Compound & Symmetry & System & Method & Cell volume per atom [A^3/atom] & measured \\
\hline
SnGe$_{3}$Si$_{2}$N$_{8}$ & Pm, #6 & +1.2% biaxial strain in the (001) plane & DFT-r2SCAN & 12.5 & - \\
Cd3SSeTe & P3m1, #156 & - & DFT-r2SCAN & 29.7 & - \\
Pb$_{4}$IrPd$_{3}$La$_{2}$ & P4mm, #99 & - & DFT-PBE & 24.7 & - \\
Mg2Co3Ni3C2 & P4mm & - & PET-OMat-S (machine-learned potential) & 10.9 & - \\
BiSbS$_{3}$ & Immm, #71 & - & MACE-MPA-0 (machine-learned potential) & 24.6 & - \\
Au$_{7}$AgO$_{4}$ & P2/m, #10 & - & DFT-PBEsol & 17.1 & - \\
BiAgBa & P6$_{3}$/mmc, #194 & at 1 GPa & DFT-r2SCAN & 32.6 & BiAgBa (P63/mmc) at ambient pressure: volume 32.17 Å³/atom (293 K, diffraction) \\
IrTiHf$_{2}$Si$_{4}$ & Pm, #6 & -2.25% uniaxial strain along [010] & PET-OMAD-S (machine-learned potential) & 15.4 & - \\
tetragonal perovskite ZrSrO$_{3}$ & - & - & BLYP & 14.6 & ZrSrO3 (Pnma): volume 13.79 Å³/atom (diffraction) \\
GaNiMn$_{2}$N & P4/mmm, #123 & - & DFT-PBEsol & 10.6 & - \\
Ti$_{3}$ZrSi$_{2}$Ge$_{2}$ & Pm, #6 & -0.5% biaxial strain in the (001) plane & DFT-r2SCAN & 16.0 & - \\
AsMn$_{2}$SbO$_{6}$ & R3m, #160 & +3% biaxial strain in the (0001) plane & DFT-PBE & 13.7 & - \\